Computed values

[r2SCAN+rVV10] GaTe in P-3m1: volume = 30.4 A^3/atom [experiment: GaTe (C2/m): volume 29.94 Å³/atom (diffraction)]
[r2SCAN+U] VRh11O18 in Pc, monoclinic: volume = 10.1 A^3/atom
[r2SCAN] hexagonal SnTi3, spin polarization neglected: volume = 17.8 A^3/atom
[r2SCAN+U] MoTl2O4 in C2, monoclinic: volume = 19.5 A^3/atom [experiment: MoTl2O4 (P-3m1): volume 19.68 Å³/atom (350 K, diffraction)]
[r2SCAN] zinc-blende BP: volume = 11.7 A^3/atom [experiment: volume 11.77 Å³/atom (diffraction)]
[r2SCAN] Cu2Ge in P-62m, hexagonal: volume = 13.9 A^3/atom
[r2SCAN] MnCuTe2 in I-42d, tetragonal: volume = 27.8 A^3/atom
[r2SCAN] Sr2B3C12PN3 in P321, trigonal: volume = 11.7 A^3/atom
[r2SCAN] AlMo3C in Cmcm, orthorhombic: volume = 13.5 A^3/atom
[r2SCAN] AlIn2AgLi2Te6 in I-42d, tetragonal: volume = 32.5 A^3/atom
[r2SCAN+D4] Bi4Sb2Te3 in P-3m1, trigonal: volume = 33.7 A^3/atom
[r2SCAN] ReW2Ti in Pmma, orthorhombic: volume = 15.5 A^3/atom
[r2SCAN] Ca2HBr2F in P-4m2, tetragonal: volume = 20.4 A^3/atom
[r2SCAN] Y4AsSe3 in P4/mmm, tetragonal: volume = 24.1 A^3/atom
[r2SCAN] Sr3BaOTe3 in P4/nmm, tetragonal: volume = 35.3 A^3/atom
[HSEsol] CoNiAgO4 in P2/m, monoclinic: volume = 11.3 A^3/atom